Calculated properties

Crystal	Case	experiment	Method	Volume [Å³ per atom]
calcite (CaCO₃)	4 GPa	CaCO3 (R-3c) at ambient pressure: volume = 12.27 Å³/atom (diffraction)	r²SCAN	11.8